Formula & Symmetry & Method & Volume [Å³ per atom] & lab value \\
\hline
ordered Al$_{0.25}$In$_{0.75}$Sb & #215 & PET-OMAD-S+D3(BJ) (machine-learned potential) & 32.0 & - \\
HgMnO3 & Pm-3m & r2SCAN meta-GGA & 10.6 & - \\
rock-salt potassium chloride & - & PW91 & 31.9 & volume = 31.15 Å³/atom (diffraction) \\
ordered BiSbSe$_{1.5}$Te$_{1.5}$ & #8 & PET-OMAD-S+D3(BJ) (machine-learned potential) & 28.2 & - \\
TiTaSi$_{4}$ & #12 & DFT (PBEsol) & 14.4 & - \\
TlBiSeTe & R3m & PET-OMAD-S (machine-learned potential) & 31.1 & - \\
Ta3CN2 & Imm2 & DFT (PBEsol) & 11.5 & - \\
Cs$_{2}$LiGaHF$_{5}$ & #8 & PET-MAD-S 1.6 (machine-learned potential) & 16.9 & - \\
ordered Ge$_{0.5}$Si$_{0.5}$P & #8 & r²SCAN+D3(BJ)-ATM & 21.1 & - \\
Pt2Ge & I4/mmm & PET-OMAD-S (machine-learned potential) & 16.4 & - \\
Ba2MgInSi2 & Pmm2 & r2SCAN meta-GGA & 30.8 & - \\
BaSrLiReO$_{6}$ & #216 & DFT (PBE) & 13.2 & - \\